Simulation summary

tetragonal BaO3Ti by MACE-MPA-0 (machine-learned potential) → atomic volume 13.4 Å^3/atom [experiment: volume = 12.85 Å³/atom (diffraction)]